Simulation summary

formula	symmetry	case	functional	remark	result	measured
PbSnF8	P4/mmm	-	r²SCAN+rVV10	-	volume 13.4 Å³/atom	-
monoclinic CsBa$_2$Br$_5$	P2$_1$/c, monoclinic	-	an estimate of Eu²⁺'s light (r²SCAN+U ΔSCF and a learned potential's force constants, scaled to measurement)	-	estimated energy of Eu²⁺'s 5d-4f emission 2.94 eV	-
ZnTe, doped with 10^19.8 cm⁻³ Sb and 10^17.5 cm⁻³ S, grown at 1000 °C with anion share 0.2	-	-	VASP (PBEsol)	-	log10 of the holes per cm³ 19.80; log10 of the compensating charge per cm³ 15.47; log10 of the solubility per cm³ 19.87; supersaturation -0.0375 eV	-
trigonal boron nitride (BN)	P3$_1$12, trigonal	-	DD-r²SCANH	-	theoretical band gap 6.48 eV	BN (hexagonal, P63/mmc): band gap 5.97 eV (single crystal)
orthorhombic Ni$_3$Al$_2$Si	Cmcm, orthorhombic	-	a learned potential, on a structure that the potential relaxed and DFT didn't	-	volume by a learned potential, on a structure that it relaxed and DFT didn't 11.42 Å³ per atom; formation energy by a learned potential, on a structure that it relaxed and DFT didn't -0.590 eV per atom; energy above rivals by a learned potential, on a structure that it relaxed and DFT didn't 30 meV per atom	-
rhombohedral Al$_2$V$_2$Re$_2$O$_{15}$	R-3m, rhombohedral	ion: Cr3+, site: Al	NEVPT2	-	energy of Cr³⁺'s ⁴T2 band 1.93 eV; energy of Cr³⁺'s ⁴T1(F) band 2.92 eV	-
monoclinic La$_2$Ru$_2$Al	C2/c, monoclinic	-	r²SCAN	-	density 7.56 g/cm³; cohesive energy 5.24 eV/atom; states at Fermi level 0.389 per eV per atom	-
rhombohedral K$_2$Mg(SeO$_3$)$_2$	R-3m, rhombohedral	-	r²SCAN	-	net moment 0.00 μB/atom	-
Rb2ZrO3	Cmcm	-	r²SCAN+rVV10	-	volume 19.2 Å³/atom	-
orthorhombic Mg$_2$AlO$_2$(BO$_3$)	Pbam, orthorhombic	-	r²SCAN	-	hole self-trapping energy 0.94 eV; depth of the self-trapped hole's level 2.55 eV	-
La2Pt2InGe2Sb	Immm	-	r²SCAN	-	volume 23.0 Å³/atom	-
Sr2BeBr6	C2	-	r²SCAN+rVV10	-	volume 30.2 Å³/atom	-
Ge, doped with 10^19 cm⁻³ Ga, grown at 1000 °C	-	-	VASP (PBEsol with hybrid band edges)	in holes, at the solubility limit	log10 of the doping limit per cm³ 20.74	-
tetragonal ZnAu$_2$I$_4$	I4$_1$/a, tetragonal	-	r²SCAN+rVV10	-	volume 35.8 Å³/atom	-
tetragonal Li$_4$OI$_2$	I4/mmm, tetragonal	-	r²SCAN	-	density 3.71 g/cm³; energy above competing phases 35 meV/atom; cohesive energy 3.28 eV/atom	-
trigonal Mg$_2$OsH$_6$	P-3m1, trigonal	-	r²SCAN	-	density 4.25 g/cm³; energy above competing phases 125 meV/atom; cohesive energy 3.12 eV/atom	-
half-Heusler HfRhSb	F-43m, cubic	-	r²SCAN+rVV10	-	net moment 0.00 μB/atom	-
niobium-doped WSe$_2$ with a dopant concentration of 10^20.65 cm⁻³, annealed at 775 °C after growth at 1100 °C, an anion share of 0.55 and a hydrogen partial pressure of 10^−3 bar	-	-	HSE06 with PBEsol spin-orbit shift	-	acceptor level 0.139 eV	-
tetragonal Co$_2$TlP$_2$	I4/mmm, tetragonal	-	r²SCAN	-	energy of formation -0.29 eV/atom	-
cubic yttrium oxyfluoride (YOF)	P-43m, cubic	-	r²SCAN	-	volume 13.2 Å³/atom	YOF (R-3m): volume 13.10 Å³/atom (diffraction)
rhombohedral lanthanum gallate	R-3c, rhombohedral	-	r²SCAN	-	density 7.23 g/cm³; energy above competing phases -15 meV/atom; cohesive energy 6.02 eV/atom	LaGaO3 (perovskite, Pnma): density 7.208 g/cm³ (from unit-cell volume)
monoclinic CuIn	C2/m, monoclinic	-	r²SCAN	-	net moment 0.00 μB/atom	-
rhombohedral Bi$_2$GeTe$_4$(0001) surface	R-3m, rhombohedral	-	r²SCAN	-	surface energy 0.04 J/m2	-
tetragonal CuAlSnTe$_4$	I-4, tetragonal	-	r²SCAN+rVV10	-	net moment 0.00 μB/atom	-